{"compound": "Ta₃WS₈", "space_group": "Imm2, #44", "method": "PBE+D3(BJ)", "electronic density of states near the Fermi level (within about 0.4 eV) [states/eV per atom]": 0.503}
{"compound": "WPO₅", "space_group": "Pnma, #62", "system": "ε_[010] = +2%, uniaxial", "method": "DFT (PBEsol)", "remark": "doubtful", "electronic density of states near the Fermi level (within about 0.4 eV) [states/eV per atom]": 0.360}
{"compound": "NbZr₂GeO₈", "space_group": "P4̄m2, #115", "method": "DFT (PBEsol)", "remark": "doubtful", "electronic density of states near the Fermi level (within about 0.4 eV) [states/eV per atom]": 0.207}
{"compound": "AgBS₂", "space_group": "Pmc2₁, #26", "method": "rSCAN", "electronic density of states near the Fermi level (within about 0.4 eV) [states/eV per atom]": 0.116}
{"compound": "Ta3Nb3C2N4", "space_group": "Pm", "method": "DFT (PBE)", "electronic density of states near the Fermi level (within about 0.4 eV) [states/eV per atom]": 0.246}
{"compound": "TiVO₄", "space_group": "Pmmm, #47", "system": "under biaxial strain of -1.5% in the (001) plane, other dimensions fixed", "method": "DFT (PBE)", "electronic density of states near the Fermi level (within about 0.4 eV) [states/eV per atom]": 0.376, "spin polarization near the Fermi level [%]": 88.68, "highest spin moment of any atom [μB]": 1.026, "average of the two in-plane principal stresses (tension taken as positive) [GPa]": -9.667}
{"compound": "SrRuO3", "space_group": "Pnma", "system": "+1.2% biaxial strain in the (100) plane", "method": "TPSS", "electronic density of states near the Fermi level (within about 0.4 eV) [states/eV per atom]": 0.854}
{"compound": "WSn₂TaS₈", "space_group": "P3m1, #156", "method": "r²SCAN+rVV10", "electronic density of states near the Fermi level (within about 0.4 eV) [states/eV per atom]": 0.203}
{"compound": "Li₇Sn₂", "space_group": "Cmmm, #65", "system": "ε_[010] = +1.5%, uniaxial", "method": "LDA+SOC", "electronic density of states near the Fermi level (within about 0.4 eV) [states/eV per atom]": 0.164}
{"compound": "Ba2MnCdO4", "space_group": "P4/mmm", "method": "optB86b-vdW+U", "electronic density of states near the Fermi level (within about 0.4 eV) [states/eV per atom]": 0.096, "highest spin moment of any atom [μB]": 3.020}
{"compound": "Ti₂TaNi₂Al₁₁", "space_group": "P4mm, #99", "method": "DFT (PBEsol)", "electronic density of states near the Fermi level (within about 0.4 eV) [states/eV per atom]": 0.403}
{"compound": "C14 TiFe₂", "method": "DFT-LDA", "electronic density of states near the Fermi level (within about 0.4 eV) [states/eV per atom]": 1.484, "spin polarization near the Fermi level [%]": -8.93, "highest spin moment of any atom [μB]": 0.878, "lab value": "ordered moment = 1.4 μB (for Fe, the largest, on the 6h site, at 4 K)"}
{"compound": "Ni₁₁Ge₂Se₄", "space_group": "P4mm, #99", "system": "under biaxial strain of -1.2% in the (001) plane", "method": "rev-vdW-DF2", "electronic density of states near the Fermi level (within about 0.4 eV) [states/eV per atom]": 0.674, "energy relative to the unstrained structure [meV per atom]": 2.354, "average of the two in-plane principal stresses (tension taken as positive) [GPa]": -2.352}
{"compound": "ScTi₄TaGa₈", "space_group": "C2/m, #12", "system": "ε_[001] = -3%, uniaxial", "method": "DFT-LDA", "electronic density of states near the Fermi level (within about 0.4 eV) [states/eV per atom]": 0.672}
{"compound": "Zr₄Ti₃N₇", "space_group": "C2/m, #12", "system": "under biaxial strain of +2% in the (001) plane", "method": "DFT-LDA", "electronic density of states near the Fermi level (within about 0.4 eV) [states/eV per atom]": 0.381}
{"compound": "NbWTi₂O₈", "space_group": "Immm, #71", "method": "r2SCAN meta-GGA", "electronic density of states near the Fermi level (within about 0.4 eV) [states/eV per atom]": 0.475}